According to r2SCAN, AlPtFe2 (space group No. 123) has an atomic volume of 13.3 Å^3/atom.
At the r2SCAN level, CoY2Ge4 (space group No. 38) shows an atomic volume of 19.2 Å^3/atom.
Experiment gives Co2UGe2 (I4/mmm) a volume of 15.81 Å³/atom (diffraction). At the r2SCAN level, Co2UGe2 (space group No. 139) shows an atomic volume of 16.0 Å^3/atom.
According to r2SCAN, Sn3Pd4ScBa2 (space group No. 115) has an atomic volume of 24.4 Å^3/atom.
At the r2SCAN level, SnCuPt2 (space group No. 59) shows an atomic volume of 15.6 Å^3/atom.
As measured, CaZrO3 (Pm-3m) has a volume of 12.99 Å³/atom (diffraction). According to r2SCAN, CaZrO3 (space group Cmcm) has an atomic volume of 12.6 Å^3/atom.
At the r2SCAN level, VNbP (space group No. 189) shows an atomic volume of 13.9 Å^3/atom.
At the r2SCAN level, Zn13Pt2 (space group No. 2) shows an atomic volume of 14.5 Å^3/atom.
At the r2SCAN level, BaTi2F10 (space group C2/c) shows an atomic volume of 13.7 Å^3/atom.
According to r2SCAN+rVV10, C12H18N4O6 (space group No. 14) has an atomic volume of 9.0 Å^3/atom.
At the r2SCAN+rVV10 level, Cs6Si2OS6 (space group P21/c) shows an atomic volume of 31.9 Å^3/atom.
Measurements on CoPH6NO5 (Pmn21) find a volume of 8.44 Å³/atom (293 K, diffraction). At the r2SCAN+U+rVV10 level, NH4CoPO4·H2O (space group No. 62) shows an atomic volume of 8.3 Å^3/atom.